DFT results

Cr1 O6 W1 (space group #129); PET-MAD-S 1.6 (machine-learned potential); elastic constant C$_{44}$: 22.92 GPa; highest zone-center phonon frequency of the computed cell: 1126 cm⁻¹; Poisson's ratio (Voigt–Reuss–Hill average): 0.184; isotropic aggregate V$_P$: 4.934 km s⁻¹; transverse wave speed c$_T$ in a polycrystalline solid: 3.070 km s⁻¹; θ$_D$^el: 417.4 K
In (space group I4/mmm); PBEsol; elastic constant C$_{44}$: 12.32 GPa; vs measured: C44 = 6.55 GPa (single crystal, 293 K)
SnSi4CGe4 (space group R3m); PET-OMAD-S (machine-learned potential); elastic constant C$_{44}$: 34.84 GPa; Poisson's ratio (Voigt–Reuss–Hill average): 0.300; empirically predicted hardness H$_V$: 5.420 GPa; isotropic aggregate V$_P$: 5.337 km s⁻¹; transverse wave speed c$_T$ in a polycrystalline solid: 2.853 km s⁻¹; θ$_D$^el: 349.0 K
As1 Br2 Pb2 Rb1 (space group #187); PBEsol; elastic constant C$_{44}$: 19.15 GPa; Poisson's ratio (Voigt–Reuss–Hill average): 0.307; isotropic aggregate V$_P$: 2.772 km s⁻¹; transverse wave speed c$_T$ in a polycrystalline solid: 1.463 km s⁻¹; θ$_D$^el: 152.7 K
Heusler Ni$_2$ZnGe; LDA; elastic constant C$_{44}$: 89.34 GPa; Poisson's ratio (Voigt–Reuss–Hill average): 0.395
Ag4 P2 Sr1 (space group #166); MACE-MPA-0 (machine-learned potential); elastic constant C$_{44}$: 22.16 GPa; Poisson's ratio (Voigt–Reuss–Hill average): 0.362; isotropic aggregate V$_P$: 3.667 km s⁻¹; transverse wave speed c$_T$ in a polycrystalline solid: 1.704 km s⁻¹; θ$_D$^el: 209.9 K
Ge5 Si4 Sn1 (space group #82); PET-OMat-S (machine-learned potential); elastic constant C$_{44}$: 56.74 GPa; Poisson's ratio (Voigt–Reuss–Hill average): 0.213; empirically predicted hardness H$_V$: 6.993 GPa; isotropic aggregate V$_P$: 5.473 km s⁻¹; transverse wave speed c$_T$ in a polycrystalline solid: 3.304 km s⁻¹; θ$_D$^el: 381.0 K
ScInN2 (space group P4/mmm); SevenNet-0 (machine-learned potential); elastic constant C$_{44}$: 91.79 GPa
Cd4 S7 Se1 Zn4 (space group #156); PET-OMat-S (machine-learned potential); elastic constant C$_{44}$: 19.79 GPa
L12 TaRh$_3$; r²SCAN; elastic constant C$_{44}$: 202.8 GPa; Poisson's ratio (Voigt–Reuss–Hill average): 0.259; isotropic aggregate V$_P$: 5.987 km s⁻¹; transverse wave speed c$_T$ in a polycrystalline solid: 3.413 km s⁻¹; θ$_D$^el: 463.9 K
Ge1 Pb2 Sn1 (space group #160); PET-MAD-S 1.6 (machine-learned potential); elastic constant C$_{44}$: 13.84 GPa; Poisson's ratio (Voigt–Reuss–Hill average): 0.329; isotropic aggregate V$_P$: 2.945 km s⁻¹; transverse wave speed c$_T$ in a polycrystalline solid: 1.488 km s⁻¹; θ$_D$^el: 151.2 K
Cl1 N1 Pt2 (space group #77); SevenNet-l3i5 (machine-learned potential); elastic constant C$_{44}$: 12.01 GPa
As1 In2 P1 (space group #115); PET-OMAD-S+D3(BJ) (machine-learned potential); elastic constant C$_{44}$: 37.81 GPa; Poisson's ratio (Voigt–Reuss–Hill average): 0.311; empirically predicted hardness H$_V$: 4.199 GPa; isotropic aggregate V$_P$: 4.346 km s⁻¹; transverse wave speed c$_T$ in a polycrystalline solid: 2.278 km s⁻¹; θ$_D$^el: 256.1 K
Ba4 Ca1 O15 Sn5 (space group #123); MACE-MPA-0 (machine-learned potential); elastic constant C$_{44}$: 75.62 GPa; Poisson's ratio (Voigt–Reuss–Hill average): 0.251; isotropic aggregate V$_P$: 6.116 km s⁻¹; transverse wave speed c$_T$ in a polycrystalline solid: 3.527 km s⁻¹; θ$_D$^el: 479.2 K
GaAlN2 (space group R-3m); PET-OMat-S (machine-learned potential); elastic constant C$_{44}$: 127.1 GPa; Poisson's ratio (Voigt–Reuss–Hill average): 0.207; isotropic aggregate V$_P$: 8.587 km s⁻¹; transverse wave speed c$_T$ in a polycrystalline solid: 5.217 km s⁻¹; θ$_D$^el: 822.8 K
wurtzite indium arsenide (space group #186); SevenNet-l3i5+D3(BJ) (machine-learned potential); elastic constant C$_{44}$: 18.68 GPa; Poisson's ratio (Voigt–Reuss–Hill average): 0.329; empirically predicted hardness H$_V$: 3.144 GPa; isotropic aggregate V$_P$: 3.847 km s⁻¹; transverse wave speed c$_T$ in a polycrystalline solid: 1.942 km s⁻¹; θ$_D$^el: 212.1 K; vs measured: InAs (F-43m): Poisson's ratio = 0.282 (isotropic average of measured elastic constants), longitudinal speed of sound = 4.2 km/s, transverse speed of sound = 2.35 km/s; InAs (sphalerite, F-43m): Debye temperature = 249 K (0 K); InAs (zinc blende, F-43m): microindentation hardness = 330 kgf/mm² (20 g load, PMT-3 microhardness tester)
face-centered cubic gold; optB88-vdW; elastic constant C$_{44}$: 56.29 GPa; vs measured: C44 = 42 GPa (fcc)
Co1 Cu1 Fe1 (space group #156); MACE-MPA-0 (machine-learned potential); elastic constant C$_{44}$: 50.40 GPa; Poisson's ratio (Voigt–Reuss–Hill average): 0.336; isotropic aggregate V$_P$: 5.109 km s⁻¹; transverse wave speed c$_T$ in a polycrystalline solid: 2.537 km s⁻¹; θ$_D$^el: 373.3 K
In1 Te3 Zr2 (space group #164); PET-OMat-S (machine-learned potential); elastic constant C$_{44}$: 30.07 GPa
Heusler LiAg2In (space group Fm-3m); PBEsol; elastic constant C$_{44}$: 46.59 GPa; Poisson's ratio (Voigt–Reuss–Hill average): 0.374
Al2 Cd1 O6 Sn1 (space group #164); MACE-MPA-0+D3(BJ) (machine-learned potential); elastic constant C$_{44}$: 65.51 GPa
rhombohedral sodium niobate (space group #161); PET-OMat-S (machine-learned potential); elastic constant C$_{44}$: 32.73 GPa; Poisson's ratio (Voigt–Reuss–Hill average): 0.309; isotropic aggregate V$_P$: 6.051 km s⁻¹; transverse wave speed c$_T$ in a polycrystalline solid: 3.184 km s⁻¹; θ$_D$^el: 455.6 K
S (space group P3121); LDA; elastic constant C$_{44}$: 24.71 GPa; Poisson's ratio (Voigt–Reuss–Hill average): 0.287; isotropic aggregate V$_P$: 3.972 km s⁻¹; transverse wave speed c$_T$ in a polycrystalline solid: 2.171 km s⁻¹; θ$_D$^el: 261.9 K; vs measured: S (amorphous, glassy): Poisson's ratio = 0.379 (273 K); S (α, orthorhombic, Fddd): Debye temperature = 250 K (40 K)
Ba1 O9 Sr2 Ti3 (space group #164); SevenNet-l3i5 (machine-learned potential); elastic constant C$_{44}$: 95.75 GPa; Poisson's ratio (Voigt–Reuss–Hill average): 0.250; isotropic aggregate V$_P$: 7.482 km s⁻¹; transverse wave speed c$_T$ in a polycrystalline solid: 4.322 km s⁻¹; θ$_D$^el: 614.5 K
C2 Cd1 Sc4 Sn1 (space group #187); SevenNet-l3i5 (machine-learned potential); elastic constant C$_{44}$: 43.14 GPa
F4 K2 Mg1 (space group #139); PET-MAD-S 1.6 (machine-learned potential); elastic constant C$_{44}$: 21.87 GPa; Poisson's ratio (Voigt–Reuss–Hill average): 0.262; isotropic aggregate V$_P$: 5.741 km s⁻¹; transverse wave speed c$_T$ in a polycrystalline solid: 3.263 km s⁻¹; θ$_D$^el: 441.2 K
Be3 Cd1 S2 Te2 (space group #160), in the unit cell of Be$_3$ZnS$_2$Te$_2$; MACE-MPA-0 (machine-learned potential); elastic constant C$_{44}$: 22.82 GPa
LaYNi2O6 (space group P4/mmm); SevenNet-0 (machine-learned potential); elastic constant C$_{44}$: 58.50 GPa
Cu1 O6 Sc1 Sn2 (space group #146); MACE-MPA-0 (machine-learned potential); elastic constant C$_{44}$: 47.89 GPa; Poisson's ratio (Voigt–Reuss–Hill average): 0.313; isotropic aggregate V$_P$: 5.920 km s⁻¹; transverse wave speed c$_T$ in a polycrystalline solid: 3.089 km s⁻¹; θ$_D$^el: 443.5 K
Si5Ge2Sn3 (space group R3m); PET-OMAD-S (machine-learned potential); elastic constant C$_{44}$: 14.51 GPa
Hg2 S3 Se1 Zn2 (space group #156); SevenNet-l3i5 (machine-learned potential); elastic constant C$_{44}$: 15.09 GPa; Poisson's ratio (Voigt–Reuss–Hill average): 0.356; isotropic aggregate V$_P$: 3.515 km s⁻¹; transverse wave speed c$_T$ in a polycrystalline solid: 1.660 km s⁻¹; θ$_D$^el: 191.9 K
Ga1 N2 Y1 (space group #115); PET-OMat-S (machine-learned potential); elastic constant C$_{44}$: 24.60 GPa